Calculated properties

Within r2SCAN, AlAuMgCa in Cmc21 is found to have a wavelength (dip in reflectance) of 660 nm and a reflectance (dip in reflectance) of 51 %. Rh4NiV5 in Pmmm was studied in r2SCAN, where its volume equals 13.2 Å³ per atom. Al6Fe6Ca in Immm was studied in r2SCAN, where its states at the Fermi level per eV per atom of its element (Ca 3d) equals 0.37, its states at the Fermi level per eV per atom of its element (Fe 3d) equals 0.58 and its states at the Fermi level per eV per atom of its element (Al 3p) equals 0.24. Within r2SCAN, CuAs2 in P21/c is found to have an elastic constant (C46) of -7.8 GPa. LaGaO3 in P4/mbm was studied in r2SCAN, where its mean Bader charge (La) equals 2.17 e, its mean Bader charge (Ga) equals 2.01 e and its mean Bader charge (O) equals -1.39 e. Al3Au2Mg2 in C2/m was studied in r2SCAN, where its resistivity times mean free path along worst axis equals 18.2 ×10⁻¹⁶ Ω m². ZnTm in Pm-3m was studied in r2SCAN, where its elastic constant (C11) equals 107 GPa, its elastic constant (C12) equals 54.6 GPa and its elastic constant (C44) equals 56.3 GPa. Measurements on ZnTm (Pm-3m) find a C11 of 103 GPa (300 K), a C12 of 55.2 GPa (at 300 K) and a C44 of 52.2 GPa (300 K). Within r²SCAN+rVV10, RhBa2SbN in P4/mmm is found to have a states at the Fermi level of 0.38 per eV per atom.